First-principles data

Within PET-OMat-S (machine-learned potential), intermetallic Ti₂TaNi (space group #123) is found to have a softest optical mode frequency at q = 0 (negative if unstable) of 108.2 1/cm. Ti₂Pt₂Ni₂InAl (space group #115) was studied in GGA-PBEsol, where its N(E) within ~0.2 eV of EF equals 0.795 states/eV per atom. Within GGA-PBEsol, GaAl₂N₃ (gallium aluminum nitride) (space group #139) (pressure: 10 GPa) (remark: without LO-TO splitting) is found to have a highest optical phonon frequency at Γ of 740 1/cm. intermetallic Nb₂Pd₃ (space group #71) ([010] axis strained uniaxially by +3%) was studied in HSE, where its N(E) within ~0.2 eV of EF equals 0.575 states/eV per atom, its E(ε) − E(0) equals 6.788 meV atom⁻¹ and its stress along the uniaxial loading direction (positive for tension) equals 4.941 GPa. Sr₃Se₂Te (space group #164) (using the Ba₃Se₂Te cell parameters) was studied in r²SCAN, where its nearest-neighbor distance averaged over all atoms equals 3.370 Å and its average distance from the Sr site to its 6 nearest neighbors equals 3.392 Å. Within GGA-PBEsol, intermetallic AgCu₂ (space group #194) is found to have an electrical resistivity at 300 K of 2.6 μΩ·cm. InGaO3 (space group Cmc21) (-0.75% uniaxial strain along [100]) was studied in r²SCAN+D3(BJ), where its cell volume per atom equals 12.3 Å³ per atom. In experiments on unstrained InGaO3 (P63/mmc), the volume is 11.42 Å³/atom (diffraction). Within r²SCAN, CaInVF₆ (calcium indium vanadium fluoride) (space group #149) is found to have a softest optical mode frequency at q = 0 (negative if unstable) of 48.34 1/cm. Within DFT-LDA, Ni4MgIn5Sn2 (space group P-42m) is found to have a calculated electronic band gap of 0.00 eV. Sc2CdO4 (space group R3m) was studied in GGA-PBEsol, where its C13 equals 101.7 GPa, its C33 equals 239.2 GPa, its C44 equals 20.64 GPa, its ν_VRH equals 0.395, its polycrystalline longitudinal sound velocity equals 6.413 km/s and its polycrystalline transverse sound velocity equals 2.670 km/s. Within r²SCAN, Sr₂Au₂ZnSi₅ (strontium gold zinc silicide) (space group #38) is found to have a longest Zn bond length in the first coordination shell of 2.612 Å. Within r²SCAN, TiAs (titanium arsenide) (space group #187) (ε_biax = -2% in the (0001) plane) is found to have a cell volume per atom of 17.1 Å³ per atom. VP₄ (vanadium phosphide) (space group #15) (ε_biax = -1.6% in the (100) plane) was studied in r²SCAN (remark: without LO-TO splitting), where its highest optical phonon frequency at Γ equals 508 1/cm. Within DFT-LDA, Cu3AlS4 (space group I-42m) (+2.25% uniaxial strain along [001], other dimensions held) is found to have a N(E) within ~0.2 eV of EF of 0.696 states/eV per atom. Within HSE, ZnCo2In (space group P4/mmm) is found to have a calculated electronic band gap of 0.00 eV. Within r²SCAN, CsCl-type CoGa is found to have a cell volume per atom of 11.5 Å³ per atom. Experiment gives CoGa (Pm-3m) a volume of 11.92 Å³/atom (diffraction). Within r²SCAN, Cr₂AlB (chromium aluminum boride) (space group #194) ([112̄0] axis strained uniaxially by -0.8%) is found to have a cell volume per atom of 11.2 Å³ per atom. Within PET-OMat-S (machine-learned potential), intermetallic Ti₂TaIn (space group #123) is found to have a softest optical mode frequency at q = 0 (negative if unstable) of 113.2 1/cm. Within GGA-PBEsol, Cu₂B₂Te₃S (space group #5) is found to have a cell volume per atom of 19.0 Å³ per atom. Within r²SCAN, K2CrO2 (space group P-3m1) is found to have a softest optical mode frequency at q = 0 (negative if unstable) of -95.23 1/cm. BaWSe₄ (barium tungsten selenide) (space group #141) (biaxially strained by +2% in the (001) plane, cell otherwise fixed) was studied in PET-OMat-S+D3(BJ) (machine-learned potential), where its E(ε) − E(0) equals 4.508 meV atom⁻¹ and its average of the two in-plane principal stresses (tension taken as positive) equals 0.935 GPa. Within DFT-LDA, CoCuCrS₄ (cobalt copper chromium sulfide) (space group #16) (remark: doubtful) is found to have a Cu₂CrS₄–Co₂CrS₄ mixing energy (P4̄2m endmembers as reference) of 32.04 meV atom⁻¹. Within GGA-PBEsol, Li2HgSnSSe3 (space group Cm) is found to have a compression modulus of 36 GPa. intermetallic AgPt (space group #123) (1/1 superlattice) was studied in optB86b-vdW, where its cell volume per atom equals 16.1 Å³ per atom. Al₅Sb₂As₃ (space group #8) was studied in TASK, where its calculated electronic band gap equals 1.86 eV. Within DD-RSH-CAM, W₄SeTe₇ (space group #8) ([001] axis strained uniaxially by +1.6%) is found to have a calculated electronic band gap of 1.06 eV. Within rVV10, HgCN2 (space group P21/c) (+1.2% uniaxial strain along [001]) is found to have a softest optical mode frequency at q = 0 (negative if unstable) of 32.24 1/cm. Within r²SCAN, Ba₂AuP (barium gold phosphide) (space group #225) (remark: without LO-TO splitting) is found to have a highest optical phonon frequency at Γ of 140 1/cm. MgY₂F₈ (magnesium yttrium fluoride) (space group #12) ([010] axis strained uniaxially by -1.5%) was studied in r²SCAN, where its E(ε) − E(0) equals 1.777 meV atom⁻¹ and its stress along the uniaxial loading direction (positive for tension) equals -2.946 GPa. zinc-blende AlP (space group F-43m) (-1% biaxial strain in the (110) plane) was studied in r²SCAN, where its E(ε) − E(0) equals 2.466 meV atom⁻¹ and its average of the two in-plane principal stresses (tension taken as positive) equals -1.932 GPa. Within GGA-PBEsol, CuHg2TlTe4 (space group Cm) (remark: without LO-TO splitting) is found to have a highest optical phonon frequency at Γ of 171 1/cm. Within HSE, GeNb₂GaSb₂ (space group #115) (remark: without LO-TO splitting) is found to have a highest optical phonon frequency at Γ of 250 1/cm.